DFT results

bismuth iodide BiI$_3$, two-dimensional structure by HSE -> calculated band-gap energy 3.30 eV
SnSiSe4 [C2], -4.5% biaxial strain in the (010) plane, other dimensions held by GGA-PBEsol (remark: doubtful) -> harmonic mean of the directional hole effective masses 0.670 mₑ
rutile TiO$_2$ [P4$_2$/mnm], +2% strain along the [100] axis, no transverse cell relaxation by CHGNet 0.3.0 (machine-learned potential) -> E$_{strained}$ − E$_{unstrained}$ 3.505 meV per atom, uniaxial normal stress (compression negative) 5.223 GPa
NiAs-type MoN, +1.6% (11$\bar{2}$0) biaxial strain, out-of-plane dimension fixed by GGA-PBE -> electronic density of states near the Fermi level (within about 0.2 eV) 0.491 states/eV per atom, average Fermi velocity 6.729 10⁵ m/s
SnGeSi$_2$Te$_8$ [P3] by revTPSS -> calculated band-gap energy 0.00 eV
Al$_8$Te$_2$Se$_3$S$_3$ [Cm], -0.75% equibiaxial strain in (100) by rev-vdW-DF2 -> volume per atom 25.2 Å³/atom
tetragonal rutile SnO$_2$, +2% equibiaxial strain in (001) by GGA-PBEsol -> minimum optical phonon frequency ω$_{min}$ at the Γ point (imaginary modes negative) 118.5 1/cm
Co$_3$Pt$_2$Ni$_3$ intermetallic [P$\bar{4}$m2], +0.8% equibiaxial strain in (001) by DFT-LDA -> unit-cell parameter a 3.598 Å, lattice parameter c 7.058 Å, ρ 13.50 g/cm3, average nearest-neighbour interatomic distance 2.515 Å, shortest Co–X distance (X in the first shell) 2.511 Å, longest center-to-vertex distance in the Co coordination polyhedron 2.544 Å
Co$_2$NCl [P3m1] by r²SCAN -> net magnetic moment μ 0.81 Bohr magnetons per atom
Mg3PCl3 [Pm-3m] by GGA-PBEsol -> ν$_H$ 0.229, polycrystalline P-wave velocity 6.538 km s⁻¹, transverse acoustic velocity v$_T$ in polycrystalline form 3.877 km s⁻¹, Debye temperature (elastic) 471.4 K
pyrochlore AgTaO$_3$, +2.4% equibiaxial strain in (110) by GLLB-SC -> calculated band-gap energy 2.46 eV
GeSiO4 [Imm2] by MS2 -> calculated direct gap E$_g$,dir 4.568 eV
YSc2InN4 [P4/mmm] by GGA-PBE -> enthalpy of formation -1.24 eV/atom
Cu$_5$CoSbO$_6$ [Cc] by PBE+U -> highest spin moment of any atom 2.700 Bohr magnetons
barium titanium tin oxide Ba$_2$TiSnO$_6$ [Fm$\bar{3}$m], at p = 8 GPa by PET-OMat-S (machine-learned potential) -> minimum optical phonon frequency ω$_{min}$ at the Γ point (imaginary modes negative) 129.8 1/cm
AuSn4 [Ccce] by PET-OMAD-S (machine-learned potential) -> volume per atom 24.8 Å³/atom [measured: AuSn4 (Aea2): volume 24.84 Å³/atom (diffraction)]
AgCuAl intermetallic [Imm2] by GGA-PBEsol -> enthalpy of formation -0.13 eV/atom
tantalum tungsten molybdenum silicide Ta$_2$WMoSi$_8$ [Cmm2] by DFT-LDA -> electronic density of states near the Fermi level (within about 0.4 eV) 0.251 states/eV per atom
ordered In$_{0.75}$Ga$_{0.25}$Sb [Cm] by PBEsol+D3 (remark: doubtful: it includes the strain energy of another functional's geometry) -> enthalpy of formation -0.08 eV/atom
In$_2$AlAs$_2$Sb [Imm2], ε_[001] = -1%, uniaxial by PBE0@PBE -> calculated direct gap E$_g$,dir 1.367 eV
lead titanium tin oxide Pb$_2$TiSnO$_6$ [Pmm2], under +3.38% shear between [100] and [001] by GGA-PBEsol -> harmonic mean of the directional hole effective masses 0.572 mₑ, E$_{strained}$ − E$_{unstrained}$ 0.473 meV per atom, σ$_{shear}$ 1.297 GPa
TlAlPAs [Pmm2] by GW (G₀W₀@PBE) -> calculated band-gap energy 0.55 eV
Tl3CeF6 [Fm-3m], at 0.5 GPa by GGA-PBEsol -> electronic density of states near the Fermi level (within about 0.2 eV) 0.475 states/eV per atom, DOS spin polarization near E$_F$ 61.00 %, highest spin moment of any atom 0.645 Bohr magnetons
cadmium manganese telluride CdMn$_3$Te$_4$ [P$\bar{3}$m1], magnetic ordering: ferromagnetic by vdW-DF-C09 -> electronic density of states near the Fermi level (within about 0.4 eV) 0.641 states/eV per atom, DOS spin polarization near E$_F$ -4.21 %, highest spin moment of any atom 4.236 Bohr magnetons